Formula  Space group  System  observed  Method  Remark  Result
BaHSI  P63mc  La substituting for Ba, 1 in 8  -  r2SCAN meta-GGA  -  calculated widest gap near the Fermi level 3.987 eV; calculated gap between filled and empty levels 0.000 eV
wolframite-type gallium tantalate  -  -  band gap 4.61 eV (powder, diffuse reflectance)  SCAN+rVV10  -  calculated widest gap near the Fermi level 3.995 eV; calculated gap between filled and empty levels 3.995 eV
Fr2MgH4  I4/mmm, tetragonal  neutral vacancy on the hydrogen sublattice (5-fold site), cell size N_atoms = 63  -  PBE0  -  calculated widest gap near the Fermi level 2.454 eV; calculated gap between filled and empty levels 1.847 eV; net spin moment of the cell 1 μB; largest spin moment on one atom 0.038 μB
YSc4AlN6  Pm  -  -  HLE16  -  calculated widest gap near the Fermi level 0.664 eV; calculated gap between filled and empty levels 0.664 eV
Ga2SSeTe  Cm, monoclinic  oxygen atom occupying a selenium lattice site, sublattice concentration 1/6  -  HSE06 hybrid DFT  -  calculated widest gap near the Fermi level 1.608 eV; calculated gap between filled and empty levels 1.608 eV
triclinic bismuth tantalate  -  gallium atom occupying a tantalum lattice site (site 1 of 2), sublattice concentration 1/4  undoped BiTaO4 (P-1): band gap 3.06 eV (powder, UV-vis diffuse reflectance)  HISS  doubtful: the cell isn't fully relaxed  calculated widest gap near the Fermi level 2.329 eV; calculated gap between filled and empty levels 2.329 eV
stannite silver zinc tin sulfide  -  beryllium atom occupying a silver lattice site, sublattice concentration 1/8  -  HSE06 hybrid DFT  -  calculated widest gap near the Fermi level 1.161 eV; calculated gap between filled and empty levels 0.000 eV
tetragonal tungsten trioxide  P4/nmm, tetragonal  platinum atom occupying a tungsten lattice site, sublattice concentration 1/8  WO3 (P21/c): band gap 2.7 eV (n-type)  HSE06 hybrid DFT  -  calculated widest gap near the Fermi level 1.566 eV; calculated gap between filled and empty levels 0.295 eV; net spin moment of the cell 2 μB; largest spin moment on one atom 0.836 μB
Sr2CN2ClBr  Cm, monoclinic  gallium atom occupying a carbon lattice site, 25% Ga substitution  -  B3PW91  -  calculated widest gap near the Fermi level 3.019 eV; calculated gap between filled and empty levels 2.033 eV; net spin moment of the cell 1 μB; largest spin moment on one atom 0.529 μB
FrRb2Br3  P-3m1, trigonal  neutral antisite francium on the rubidium sublattice, cell size N_atoms = 24  -  DD-RSH-CAM  -  calculated widest gap near the Fermi level 7.332 eV; calculated gap between filled and empty levels 7.332 eV
Ca2SiS4 (calcium thiosilicate)  Fddd, orthorhombic  silver atom occupying a calcium lattice site, sublattice concentration 1/8  -  HSE06 hybrid DFT  -  calculated widest gap near the Fermi level 2.588 eV; calculated gap between filled and empty levels 0.974 eV; net spin moment of the cell 1 μB; largest spin moment on one atom 0.240 μB
ordered Mg0.25Cd0.75Te  Amm2, orthorhombic  sulfur atom occupying a tellurium lattice site (next to 2 Cd and 2 Mg), sublattice concentration 1/16  -  HSE06 hybrid DFT  -  calculated widest gap near the Fermi level 1.830 eV; calculated gap between filled and empty levels 1.830 eV